Simulation summary

| Formula | Space group | Case | Method | Result | lab value |
|---|---|---|---|---|---|
| alpha-Si3N4 | - | under biaxial strain of -3% in the (0001) plane | DFT-PBE | lattice constant a 7.575 Å; lattice constant c 5.764 Å; density 3.253 g/cm³; mean distance to the nearest neighbour 1.716 Å; shortest distance from N to its first shell of neighbours 1.705 Å; longest distance from N to its first shell of neighbours 1.747 Å | unstrained Si3N4 (α, P31c): a = 7.75, c = 5.62 Å, density 3.169 g/cm³ (single crystal, flotation) |
| tetragonal perovskite BaTiO3 | - | under biaxial strain of +0.5% in the (001) plane | DFT-PBEsol | lattice constant a 3.987 Å; lattice constant c 4.044 Å; density 6.023 g/cm³; mean distance to the nearest neighbour 2.095 Å; shortest distance from Ti to its first shell of neighbours 1.844 Å; longest distance from Ti to its first shell of neighbours 2.200 Å | unstrained BaTiO3 (P4mm): density 5.9 g/cm³ (single crystal, given as specific gravity); unstrained BaTiO3 (tetragonal perovskite, P4mm): a = 3.992, c = 4.038 Å (300 K, high-resolution XRD) |
| ordered Mo0.375W0.625N | No. 8 | - | DFT-PBE | lattice constant a 9.928 Å; lattice constant b 5.735 Å; lattice constant c 5.745 Å; density 13.39 g/cm³; mean distance to the nearest neighbour 2.162 Å; β of the conventional cell 90.04 ° | - |
| Co2NiSi6 | No. 164 | - | DFT-PBEsol | lattice constant a 3.759 Å; lattice constant c 9.266 Å; density 5.054 g/cm³; mean distance to the nearest neighbour 2.285 Å | - |
| CdAl2SnO6 | No. 164 | under biaxial strain of +0.75% in the (0001) plane | r2SCAN+D3(BJ) | lattice constant a 3.178 Å; density 5.513 g/cm³; mean distance to the nearest neighbour 1.909 Å; shortest distance from Al to its first shell of neighbours 1.696 Å; longest distance from Al to its first shell of neighbours 1.894 Å | - |
| Ti4VCrC4 | No. 12 | under biaxial strain of -2.4% in the (001) plane | DFT (LDA) | lattice constant a 14.25 Å; lattice constant b 2.893 Å; lattice constant c 5.004 Å; density 5.551 g/cm³; mean distance to the nearest neighbour 2.025 Å; shortest distance from C to its first shell of neighbours 2.021 Å | - |
| MnCoNi6 | P4/mmm | -1% uniaxial strain along [001] | DFT-PBEsol | lattice constant a 3.499 Å; lattice constant c 6.933 Å; density 9.118 g/cm³; mean distance to the nearest neighbour 2.445 Å; shortest distance from Co to its first shell of neighbours 2.435 Å; longest distance from Co to its first shell of neighbours 2.474 Å | - |
| TaVSe5 | No. 107 | pressurized to 1.5 GPa | DFT-PBE | lattice constant a 6.642 Å; lattice constant c 11.53 Å; density 4.094 g/cm³; mean distance to the nearest neighbour 2.342 Å; shortest distance from Se to its first shell of neighbours 2.289 Å; longest distance from Se to its first shell of neighbours 2.463 Å | - |
| ordered Hg0.25Zn0.75S | No. 115 | under biaxial strain of -1.2% in the (001) plane | DFT-PBEsol | lattice constant a 3.810 Å; lattice constant c 11.25 Å; density 5.338 g/cm³; mean distance to the nearest neighbour 2.343 Å; shortest distance from S to its first shell of neighbours 2.314 Å; longest distance from S to its first shell of neighbours 2.520 Å | - |
| YScNb2O8 | No. 3 | under biaxial strain of -1.5% in the (001) plane | DFT-PBEsol | lattice constant a 4.932 Å; lattice constant b 5.317 Å; lattice constant c 5.203 Å; density 5.472 g/cm³; mean distance to the nearest neighbour 1.948 Å; shortest distance from Y to its first shell of neighbours 2.261 Å | - |
| Ta3V7Si6 | No. 189 | - | DFT-PBE | lattice constant a 7.286 Å; lattice constant c 4.899 Å | - |
| NaTaSO2 | P4/mmm | - | DFT (LDA) | lattice constant a 3.898 Å; lattice constant c 4.914 Å; density 5.961 g/cm³; mean distance to the nearest neighbour 2.212 Å; shortest distance from Na to its first shell of neighbours 2.756 Å; longest distance from Na to its first shell of neighbours 2.756 Å | - |
| CuFeV4O12 | No. 5 | - | PBE+U | lattice constant a 10.09 Å; lattice constant b 9.041 Å; lattice constant c 5.920 Å; β of the conventional cell 110.2 ° | - |
| Er4V4Al7 | No. 139 | - | DFT-PBE | lattice constant a 14.51 Å; lattice constant c 5.588 Å | - |
| Ru5Cu2Al7 | No. 123 | under biaxial strain of +1.6% in the (001) plane | DFT-r2SCAN | lattice constant a 3.070 Å; lattice constant c 19.98 Å; density 7.242 g/cm³; mean distance to the nearest neighbour 2.573 Å; shortest distance from Ru to its first shell of neighbours 2.524 Å; longest distance from Ru to its first shell of neighbours 3.070 Å | - |
| ordered Hf0.5Zr0.5SeTe | No. 6 | ε_[010] = +2%, uniaxial | PBE+D3(BJ) | lattice constant a 6.339 Å; lattice constant b 3.875 Å; lattice constant c 6.552 Å; density 7.046 g/cm³; mean distance to the nearest neighbour 2.735 Å; shortest distance from Zr to its first shell of neighbours 2.676 Å | - |
| MgLa6Al | No. 123 | ε_[001] = +2%, uniaxial | DFT-PBEsol | lattice constant a 4.921 Å; lattice constant c 10.10 Å; density 6.009 g/cm³; mean distance to the nearest neighbour 3.465 Å; shortest distance from Mg to its first shell of neighbours 3.480 Å; longest distance from Mg to its first shell of neighbours 3.591 Å | - |
| cubic LuH2 | - | under biaxial strain of -1% in the (111) plane | DFT-PBEsol | lattice constant a 4.937 Å; density 9.770 g/cm³; mean distance to the nearest neighbour 2.135 Å; shortest distance from Lu to its first shell of neighbours 2.135 Å; longest distance from Lu to its first shell of neighbours 2.146 Å; strain normal to the (111) plane 0.438 % | unstrained LuH2 (fluorite type, Fm-3m): a = 5.033 Å; unstrained LuH2 (fluorite, Fm-3m): density 9.22 g/cm³ |
| CoCu3Al3 | No. 160 | under biaxial strain of +1.2% in the (0001) plane | DFT-PBEsol | lattice constant a 2.726 Å; lattice constant c 41.91 Å; density 6.107 g/cm³; mean distance to the nearest neighbour 2.508 Å; shortest distance from Cu to its first shell of neighbours 2.538 Å; longest distance from Cu to its first shell of neighbours 2.726 Å | - |
| ordered GaAs0.25Sb0.75 | No. 25 | - | DFT-r2SCAN | lattice constant a 4.257 Å; lattice constant b 8.525 Å; lattice constant c 6.003 Å; density 5.481 g/cm³; mean distance to the nearest neighbour 2.561 Å | - |
| KNi2F6 | C2/c | - | PBE+U | lattice constant a 10.25 Å; lattice constant b 10.16 Å; lattice constant c 7.140 Å; β of the conventional cell 134.1 ° | - |
| Sc2PCl | No. 69 | - | DFT-r2SCAN | lattice constant a 6.988 Å; lattice constant b 7.490 Å; lattice constant c 12.46 Å; density 3.185 g/cm³; mean distance to the nearest neighbour 2.619 Å; shortest distance from Cl to its first shell of neighbours 2.548 Å | - |
| Cu2Al2SbPCl2 | C2 | -1.6% biaxial strain in the (100) plane | DFT-PBE | lattice constant a 12.56 Å; lattice constant b 5.673 Å; lattice constant c 6.378 Å; density 3.287 g/cm³; mean distance to the nearest neighbour 2.280 Å; shortest distance from Cu to its first shell of neighbours 2.176 Å | - |
| Hf2TiSnS8 | - | nanosheet, uniaxially strained in-plane by +1.5%, normal to a shortest lattice vector | DFT-PBEsol | lattice constant a 3.542 Å; lattice constant b 12.57 Å; mean distance to the nearest neighbour 2.481 Å; height between the outermost atoms 3.078 Å; shortest distance from S to its first shell of neighbours 2.381 Å; longest distance from S to its first shell of neighbours 2.642 Å | - |
| ordered Mg0.4Zn0.6O | No. 8 | under biaxial strain of +1.2% in the (001) plane | DFT-r2SCAN | lattice constant a 10.80 Å; lattice constant b 3.271 Å; lattice constant c 7.881 Å; density 4.523 g/cm³; mean distance to the nearest neighbour 1.972 Å; shortest distance from O to its first shell of neighbours 1.962 Å | - |
| CoCu3 | No. 47 | under biaxial strain of +1% in the (001) plane | DFT-PBEsol | lattice constant a 2.479 Å; lattice constant b 3.635 Å; lattice constant c 4.995 Å; density 9.208 g/cm³; mean distance to the nearest neighbour 2.471 Å; shortest distance from Cu to its first shell of neighbours 2.464 Å | - |
| NiSe | No. 129 | - | rev-vdW-DF2 | lattice constant a 3.606 Å; lattice constant c 5.302 Å; density 6.633 g/cm³; mean distance to the nearest neighbour 2.363 Å; shortest distance from Ni to another atom 2.363 Å | NiSe (phase not stated): density 7.2 g/cm³ (300 K) |
| Ruddlesden–Popper Li2SrNb2O7 | No. 139 | under biaxial strain of -1% in the (001) plane | DFT-PBEsol | lattice constant a 3.909 Å; lattice constant c 18.25 Å; density 4.755 g/cm³; mean distance to the nearest neighbour 2.022 Å; shortest distance from Sr to its first shell of neighbours 2.722 Å; longest distance from Sr to its first shell of neighbours 2.764 Å | unstrained Li2SrNb2O7 (I4/mmm): a = 3.958, c = 18.011 Å (diffraction) |
| Nb3Sn | Pm-3m | -1% biaxial strain in the (111) plane | DFT-r2SCAN | lattice constant a 4.196 Å; density 8.937 g/cm³; mean distance to the nearest neighbour 2.948 Å; shortest distance from Nb to its first shell of neighbours 2.948 Å; longest distance from Nb to its first shell of neighbours 2.985 Å; strain normal to the (111) plane 0.848 % | unstrained Nb3Sn (Pm-3n): density 8.91 g/cm³ (x-ray lattice parameters) |
| ordered Ta0.5Nb0.5MoCo6 | No. 187 | under biaxial strain of -0.5% in the (0001) plane | DFT-PBE | lattice constant a 5.106 Å; lattice constant c 8.260 Å; density 10.44 g/cm³; mean distance to the nearest neighbour 2.478 Å; shortest distance from Ta to its first shell of neighbours 2.553 Å; longest distance from Ta to its first shell of neighbours 2.583 Å | - |
| V2O2Te | No. 109 | - | DFT-PBEsol | lattice constant a 5.702 Å; lattice constant c 9.371 Å; density 5.699 g/cm³; mean distance to the nearest neighbour 2.017 Å | - |
| ordered Cd0.375Hg0.375Zn0.25Se | No. 35 | under biaxial strain of +1.6% in the (001) plane | DFT-PBEsol | lattice constant a 8.602 Å; lattice constant b 8.602 Å; lattice constant c 11.69 Å; density 6.532 g/cm³; mean distance to the nearest neighbour 2.534 Å; shortest distance from Zn to its first shell of neighbours 2.466 Å | - |